r²SCAN gives C54 titanium disilicide a density of states at the Fermi energy of 0.356 states/eV per atom. LAK gives rhombohedral AlIn3O6 in R-3 an electron effective mass of 0.25 m_e. When GeTe (R3m) is measured, the bulk modulus is 36.7 GPa (resonant ultrasound spectroscopy at room temperature). GGA-PBEsol gives alpha-GeTe in R3m a bulk modulus B0 of 44 GPa. GGA-PBEsol predicts that cubic La2RuAlO6 in Fm-3m (remark: doubtful) has a mean atomic volume of 11.4 A^3/atom. GGA-PBEsol gives trigonal Ga3P2As in P3m1 (constrained to the In3P2As lattice) a mean nearest-neighbour (NN) spacing of 2.547 Å and an average nearest-neighbor distance at the 4-coordinate Ga site of 2.576 Å. GGA-PBEsol gives NbWMo2 in Pm (+1% biaxial strain in the (001) plane) a maximum first-shell Mo–neighbour separation r_max of 2.779 Å and a perpendicular strain ε⊥ along the (001) normal of -0.931 %. PET-OMAD-S+D3(BJ) (machine-learned potential) gives rhombohedral BiSbSeTe2 in R3m a lowest zone-center optical phonon frequency (negative if imaginary) of 49.25 cm-1. MACE-MPA-0 (machine-learned potential) gives Ag2PbTe3 in Cc (remark: without LO-TO splitting) a maximum zone-center phonon frequency (no LO-TO splitting) of 135 cm-1. GGA-PBEsol predicts that trigonal Mn2FeSSe2 in P3m1 has a crystallographic density Dx of 6.263 g/cm³, a mean nearest-neighbour (NN) spacing of 2.421 Å, an a of 3.571 Å, a length of lattice vector c of 8.541 Å and an average nearest-neighbor distance at the 3-coordinate Fe site of 2.210 Å. GGA-PBE gives trigonal Re2S3Se in P3m1 (constrained to the W2S3Se lattice) a magnetic moment per atom of 0.07 Bohr magnetons per atom. In experiments on NaHF2 (R-3m), the volume is 11.98 Å³/atom (diffraction). PET-MAD-S 1.6+D3(BJ) (machine-learned potential) gives rhombohedral sodium bifluoride (NaHF2) in R-3m a mean atomic volume of 11.5 A^3/atom. PET-OMat-S (machine-learned potential) predicts that Ni2MnSi in Fm-3m has a stiffness matrix element C11 of 191.3 GPa, a stiffness matrix element C12 of 194.8 GPa and a stiffness matrix element C44 of 91.75 GPa. In the lab, unstrained MgSe (zinc blende, F-43m) shows a band gap of 4.05 eV (300 K). GGA-PBE predicts that hexagonal magnesium selenide (MgSe) in P63mc (+1.2% [11-20]/[1-100] shear strain) has a computed energy gap of 2.53 eV. DFT-LDA predicts that tetragonal Cd2SeTe in P4/mmm (1.5 GPa) has a mean atomic volume of 23.8 A^3/atom. GGA-PBE predicts that orthorhombic Mn2FeCo in Pmmm ((001) in-plane biaxial strain of +1%) has a magnetic moment per atom of 1.65 Bohr magnetons per atom. RPBE predicts that monoclinic ZrTiSi2 in P21/m has a density of states within about 0.2 eV of the Fermi energy of 0.293 states/eV per atom.